SevenNet-0 (machine-learned potential) run on LaYAl2O6 (I-42m) finished: minimum optical phonon frequency ω_min at the Γ point (imaginary modes negative) = -117.0 cm^-1
PBEsol run on InGaAl2P4 (R3m), ε_biax = -3% in the (0001) plane, all other strains zero (remark: without LO-TO splitting) finished: highest phonon wavenumber at q = 0 (without LO–TO splitting) = 484 cm^-1
B3LYP run on Al3PAsSb (Imm2) finished: calculated band gap = 2.33 eV
PBE run on Ti2AlC MAX phase (P63/mmc), at 9 GPa (remark: without LO-TO splitting) finished: highest phonon wavenumber at q = 0 (without LO–TO splitting) = 676 cm^-1
PET-OMAD-S (machine-learned potential) run on GaAl5N5P (P3m1) finished: minimum optical phonon frequency ω_min at the Γ point (imaginary modes negative) = 78.10 cm^-1
AM05 run on Ti2PdZn (P4/mmm), biaxially strained by -1% in the (001) plane finished: average volume per atom = 15.0 Å³ per atom
PBE run on Nb2Se5 (I4/mmm) finished: electronic density of states near the Fermi level (within about 0.2 eV) = 0.546 states/eV per atom
rev-vdW-DF2 run on CdI2-type FeBr2 finished: formation enthalpy = -0.64 eV per atom; vs measured: formation enthalpy -248.95 kJ/mol (298.15 K)
LDA run on LaB12Si (P4/mmm) finished: calculated band gap = 0.00 eV
PBEsol run on ordered Hf0.25Zr0.75O2 (I-42m), biaxially strained by -0.75% in the (110) plane finished: electron band mass = 0.77 m_0
PBE run on CsCl-type NiAl finished: stiffness matrix element C44 = 117.5 GPa, Poisson's ratio (Hill) = 0.304, polycrystalline P-wave velocity = 6.588 km/s, polycrystalline shear wave velocity = 3.496 km/s, Debye temperature (elastic) = 506.6 K; vs measured: C44 116 GPa, Poisson's ratio 0.31 (CsCl type (B2))
SevenNet-l3i5+D3(BJ) (machine-learned potential) run on K2MnF4 (I4/mmm), uniaxially strained by +1.5% along [110], zero transverse strain finished: strain energy = 0.760 meV/atom, stress along the uniaxial loading direction (positive for tension) = 0.946 GPa
PBE run on CsCl-type CoFe, external pressure of 5 GPa finished: lattice parameter along the a axis = 2.819 Å, ρ = 8.510 g/cm3, mean nearest-neighbour distance = 2.441 Å, minimum distance from Co to its nearest neighbors = 2.441 Å, largest Co–ligand distance in the first coordination shell = 2.441 Å, volume strain ε_V = -2.370 %; vs measured: CoFe (wairauite, Pm-3m) at ambient pressure: density 8.23 g/cm³ (calculated from X-ray cell); CoFe (CsCl type (B2), Pm-3m) at ambient pressure: a = 2.855 Å
PBEsol run on Cu8O3S (P-42m), under uniaxial strain of +1% in the [110] direction finished: lattice parameter along the a axis = 4.331 Å, unit cell dimension c = 8.965 Å, ρ = 5.811 g/cm3, mean nearest-neighbour distance = 1.856 Å, minimum distance from Cu to its nearest neighbors = 1.828 Å, largest Cu–ligand distance in the first coordination shell = 1.843 Å
PBE run on AsSb3 (Cm) finished: calculated band gap = 0.00 eV
revPBE+D3 run on ordered Ga0.5Al0.5P (Cm) (remark: doubtful) finished: electron band mass = 0.23 m_0